{"compound": "alpha-SnO", "space_group": "P4/nmm", "system": "+3% equibiaxial strain in (001), other strain components zero", "method": "DFT (LDA)", "remark": "without LO-TO splitting", "maximum zone-center phonon frequency (no LO-TO splitting) [cm^-1]": 414}
{"compound": "NbMnFe4 intermetallic", "space_group": "P6_3mc", "method": "SevenNet-0 (machine-learned potential)", "remark": "without LO-TO splitting", "maximum zone-center phonon frequency (no LO-TO splitting) [cm^-1]": 343}
{"compound": "rock salt InTe", "system": "(001) in-plane biaxial strain of -1%", "method": "DFT (r2SCAN)", "remark": "without LO-TO splitting", "maximum zone-center phonon frequency (no LO-TO splitting) [cm^-1]": 94}
{"compound": "WMoGeSi3", "space_group": "Cm", "method": "PET-MAD-S 1.6 (machine-learned potential)", "remark": "without LO-TO splitting", "maximum zone-center phonon frequency (no LO-TO splitting) [cm^-1]": 414}
{"compound": "ZrO2", "space_group": "P42/nmc", "system": "-3% uniaxial strain along [001]", "method": "rigid-ion Morse (force field)", "remark": "doubtful: this method may have relaxed the cell to another structure than the given one; without LO-TO splitting", "maximum zone-center phonon frequency (no LO-TO splitting) [cm^-1]": 801, "experiment": "unstrained ZrO2 (tetragonal, P42/nmc): highest zone-centre phonon 648 cm⁻¹ (powder, Raman spectroscopy)"}
{"compound": "cobalt ruthenium nickel germanide (CoRuNi2Ge4)", "space_group": "Pm", "method": "PET-OMat-S (machine-learned potential)", "remark": "without LO-TO splitting", "maximum zone-center phonon frequency (no LO-TO splitting) [cm^-1]": 279}
{"compound": "trigonal Te", "method": "PBE+D3", "remark": "without LO-TO splitting", "maximum zone-center phonon frequency (no LO-TO splitting) [cm^-1]": 128, "experiment": "highest zone-centre phonon 142 cm⁻¹ (Raman)"}
{"compound": "Ti2CuAl intermetallic", "space_group": "P4/mmm", "method": "PET-OMat-S (machine-learned potential)", "remark": "without LO-TO splitting", "maximum zone-center phonon frequency (no LO-TO splitting) [cm^-1]": 353}
{"compound": "lead hafnium titanium oxide (Pb2HfTiO6)", "space_group": "R3m", "method": "DFT (PBE)", "remark": "without LO-TO splitting", "maximum zone-center phonon frequency (no LO-TO splitting) [cm^-1]": 778}
{"compound": "Ta2WCN2", "space_group": "P3m1", "method": "SevenNet-l3i5 (machine-learned potential)", "remark": "without LO-TO splitting", "maximum zone-center phonon frequency (no LO-TO splitting) [cm^-1]": 621}
{"compound": "RbKAu2 intermetallic", "space_group": "Fm-3m", "method": "DFT (PBE)", "remark": "without LO-TO splitting", "maximum zone-center phonon frequency (no LO-TO splitting) [cm^-1]": 92}
{"compound": "PbBF4I", "space_group": "F-43m", "method": "PET-MAD-S 1.6 (machine-learned potential)", "remark": "without LO-TO splitting", "maximum zone-center phonon frequency (no LO-TO splitting) [cm^-1]": 1007}
{"compound": "Al2AsSb", "space_group": "R3m", "system": "-4.5% uniaxial strain along [0001], other dimensions held", "method": "DFT (PBEsol)", "remark": "without LO-TO splitting", "maximum zone-center phonon frequency (no LO-TO splitting) [cm^-1]": 379}
{"compound": "lithium gallium fluoride (LiGaF4)", "space_group": "P-43m", "method": "DFT (PBEsol)", "remark": "without LO-TO splitting", "maximum zone-center phonon frequency (no LO-TO splitting) [cm^-1]": 620}
{"compound": "Sr2RuNbO6", "space_group": "C2/m", "method": "SevenNet-0 (machine-learned potential)", "remark": "without LO-TO splitting", "maximum zone-center phonon frequency (no LO-TO splitting) [cm^-1]": 708}
{"compound": "CdSiAs2", "space_group": "P3m1", "method": "PET-MAD-S 1.6 (machine-learned potential)", "remark": "without LO-TO splitting", "maximum zone-center phonon frequency (no LO-TO splitting) [cm^-1]": 434}
{"compound": "galena (PbS)", "space_group": "Fm-3m", "system": "-0.75% uniaxial strain along [001]", "method": "DFT (PBEsol)", "remark": "without LO-TO splitting", "maximum zone-center phonon frequency (no LO-TO splitting) [cm^-1]": 88, "experiment": "unstrained PbS (Fm-3m): highest zone-centre phonon 65.04 cm⁻¹ (300 K, zone-centre TO phonon)"}
{"compound": "SiGe", "space_group": "P3m1", "method": "Tersoff (force field)", "remark": "without LO-TO splitting", "maximum zone-center phonon frequency (no LO-TO splitting) [cm^-1]": 516, "experiment": "Si0.5Ge0.5 (diamond-type random alloy, Fd-3m): highest zone-centre phonon 490 cm⁻¹ (film, 300 K, Raman scattering)"}
{"compound": "half-Heusler TiCoAs", "system": "pressurized to 2.5 GPa", "method": "DFT (PBE)", "remark": "without LO-TO splitting", "maximum zone-center phonon frequency (no LO-TO splitting) [cm^-1]": 286}
{"compound": "HfTi2VO8", "space_group": "P-4m2", "method": "PET-OMat-S (machine-learned potential)", "remark": "without LO-TO splitting", "maximum zone-center phonon frequency (no LO-TO splitting) [cm^-1]": 692}
{"compound": "sodium aluminum silicide (NaAlSi)", "space_group": "P4/nmm", "system": "(110) in-plane biaxial strain of +1%", "method": "DFT (PBE)", "remark": "without LO-TO splitting", "maximum zone-center phonon frequency (no LO-TO splitting) [cm^-1]": 391}
{"compound": "rhombohedral KNbO3", "space_group": "R3m", "method": "PET-OMAD-S (machine-learned potential)", "remark": "without LO-TO splitting", "maximum zone-center phonon frequency (no LO-TO splitting) [cm^-1]": 554, "experiment": "highest zone-centre phonon 600 cm⁻¹ (A1(TO) frequency)"}
{"compound": "ZrNbCN", "space_group": "P4/mmm", "system": "+3.6% equibiaxial strain in (001), other strain components zero", "method": "PET-OMat-S (machine-learned potential)", "remark": "without LO-TO splitting", "maximum zone-center phonon frequency (no LO-TO splitting) [cm^-1]": 554}
{"compound": "PbSi2Ge3", "space_group": "I-4m2", "method": "MACE-MPA-0 (machine-learned potential)", "remark": "without LO-TO splitting", "maximum zone-center phonon frequency (no LO-TO splitting) [cm^-1]": 301}